Task: estimate the HSE06 result for orthorhombic Al₃BAs₃Sb in No. 38.
Answer: theoretical smallest valence-to-conduction band gap at the same k-point 1.437 eV

Q: What does MS2 give for monoclinic Ga₂AlP₃ in No. 8 (Cm order with 44% unlike pairs)?
A: The theoretical smallest valence-to-conduction band gap at the same k-point is 2.019 eV.

Q: What does HSE06 give for monoclinic YScTl₂S₄ in No. 10?
A: The theoretical smallest valence-to-conduction band gap at the same k-point is 2.081 eV, the polycrystalline shear modulus in the Voigt-Reuss-Hill approximation is 29.43 GPa, the Young's modulus (Voigt–Reuss–Hill average) is 73.99 GPa, the ν_VRH is 0.257, the polycrystalline P-wave velocity is 4.002 km/s and the transverse wave speed c_T in a polycrystalline solid is 2.288 km/s.

Task: estimate the GLLB-SC result for orthorhombic SnZrO₃ in No. 38 (+0.5% biaxial strain in the (010) plane).
Answer: theoretical smallest valence-to-conduction band gap at the same k-point 4.103 eV

Task: estimate the rev-vdW-DF2 result for CoRh3As4P4 in P1.
Answer: theoretical smallest valence-to-conduction band gap at the same k-point 0.388 eV

Task: estimate the r2SCAN result for YWN3 in R3c.
Answer: theoretical smallest valence-to-conduction band gap at the same k-point 1.918 eV

Task: estimate the r²SCAN+D3(BJ) result for orthorhombic TeO₂ in No. 46.
Answer: theoretical smallest valence-to-conduction band gap at the same k-point 3.229 eV
Experimentally, TeO2 (alpha-TeO2 (paratellurite), P41212) has a smallest direct gap of 3.79 eV (powder, diffuse reflectance spectroscopy).

Task: estimate the PBE0 result for monoclinic Ga₂SeS in No. 10.
Answer: theoretical smallest valence-to-conduction band gap at the same k-point 3.166 eV

Task: estimate the M06-2X result for monoclinic C₅H₁₀N₂O₆ in No. 4 (at 6 GPa).
Answer: theoretical smallest valence-to-conduction band gap at the same k-point 9.660 eV

Task: estimate the r2SCAN result for Rb2SrCdSb2 in P-4m2 (on the lattice of Rb2SrCdAs2).
Answer: theoretical smallest valence-to-conduction band gap at the same k-point 1.330 eV

Task: estimate the r²SCAN+D3(BJ) result for trigonal CdB₂C₈N₈ in No. 164.
Answer: theoretical smallest valence-to-conduction band gap at the same k-point 6.273 eV

Q: What does HSE06 give for Li2GeO3 in Cmc21 (on the lattice of Li2SiO3)?
A: The theoretical smallest valence-to-conduction band gap at the same k-point is 5.856 eV.
In experiments on unstrained Li2GeO3 (Cmc21), the optical gap is 6.0 eV.

Q: What does HSE06 give for monoclinic ZnWO₄ (-2% biaxial strain in the (010) plane)?
A: The theoretical smallest valence-to-conduction band gap at the same k-point is 4.438 eV, the total energy per atom referenced to zero strain is 7.957 meV/atom and the half-trace of the in-plane stress tensor (compression negative) is -5.545 GPa.

Task: estimate the AM05 result for monoclinic Sr₃V₂O₈ in No. 5.
Answer: theoretical smallest valence-to-conduction band gap at the same k-point 3.810 eV
Experimentally, Sr3V2O8 (rhombohedral, R-3m) has an optical gap of 3.85 eV (fundamental absorption boundary, optical absorption).

Q: What does QSGW give for monoclinic Al₂SeSCl₂ in No. 6 (-1.2% uniaxial strain along [010])?
A: The theoretical smallest valence-to-conduction band gap at the same k-point is 6.270 eV and the median photon energy of the optical transitions is 10.31 eV.

Task: estimate the evGW@r²SCAN result for rhombohedral Sr₂AuO₂I in No. 166.
Answer: theoretical smallest valence-to-conduction band gap at the same k-point 4.763 eV